compound & symmetry & case & theory & remark & result & measured \\
\hline
Li2Mg & Fd-3m & +2% (001) biaxial strain & LDA & - & lowest ω_opt(Γ) (< 0 if imaginary) 49.82 cm-1 & - \\
Ni4La3Si4 & Immm & +1% (001) biaxial strain & GGA-PBEsol & - & cell volume per atom 18.1 A^3/atom & - \\
Ag2ZrBaSb4 & P4mm & - & r²SCAN & doubtful: it includes the strain energy of another functional's geometry & E_f -0.47 eV atom⁻¹ & - \\
Al8Mn4Zr & I4/mmm & at 2 GPa & r²SCAN & - & volume strain εV -1.227 % & - \\
HfGeZr2S8 & C222 & - & GGA-PBEsol & doubtful: it includes the strain energy of another functional's geometry & E_f -1.10 eV atom⁻¹ & - \\
PdNi & R-3m & - & PW91 & - & magnetic moment 0.54 μ_B/atom & - \\
ordered Zr0.5Ti0.5N & P4/mmm & - & GGA-PBE & - & E_f -1.75 eV atom⁻¹ & - \\
Au3Ag2 & P-3m1 & - & SevenNet-0 (machine-learned potential) & - & polycrystalline shear modulus in the Voigt-Reuss-Hill approximation 10.03 GPa; Young's modulus E in the Hill approximation 29.06 GPa; elastic constant C11 117.6 GPa; elastic constant C12 98.08 GPa; elastic constant C13 64.89 GPa; elastic constant C33 159.1 GPa & - \\
ordered GaTe0.5Se0.5 & P-3m1 & uniaxially strained by -3.6% along [0001], zero transverse strain & MACE-MPA-0+D3(BJ) (machine-learned potential) & - & strain energy per atom 5.675 meV atom⁻¹; stress along the uniaxial loading direction (positive for tension) -1.795 GPa & - \\
InCuCs2Cl6 & P-3m1 & - & PET-OMAD-S (machine-learned potential) & - & cell volume per atom 27.6 A^3/atom & - \\
Ti2NbZrO8 & C222 & +2.4% (010) biaxial strain & GGA-PBE & doubtful & electron spin polarization in an energy window around EF 22.07 %; largest atomic spin magnetic moment 0.127 μB & - \\
rutile TaO2 & P42/mnm & at 6 GPa & PET-OMat-S (machine-learned potential) & - & cell volume per atom 11.7 A^3/atom & TaO2 (I41/a) at ambient pressure: volume = 11.31 Å³/atom (diffraction) \\